Computed values

formula & space group & system & method & result & experiment \\
\hline
Cu$_2$CoPbSe$_4$ & I-42m, no. 121 & - & PET-OMat-S (machine-learned potential) & enthalpy of formation -0.20 eV per atom & - \\
AuAgBr$_6$ & P312, no. 149 & - & r2SCAN meta-GGA & ρ$_{calc}$ 5.850 g/cm3; ⟨d$_{NN}$⟩ 2.578 Å; lattice constant a 6.439 Å; lattice constant c 6.201 Å; average Br-site bond length (2 nearest neighbors) 2.654 Å & - \\
CuPt-ordered GaP$_{0.5}$As$_{0.5}$ & - & P = 0.5 GPa & r2SCAN meta-GGA & computed bandgap 1.48 eV & GaP0.5As0.5 (alloy, F-43m) at ambient pressure: band gap = 2.0 eV (300 K) \\
MnBSbO & Pmc2$_1$, no. 26 & cell parameters taken from MnBAsO & DFT (PBEsol) & computed bandgap 0.00 eV & - \\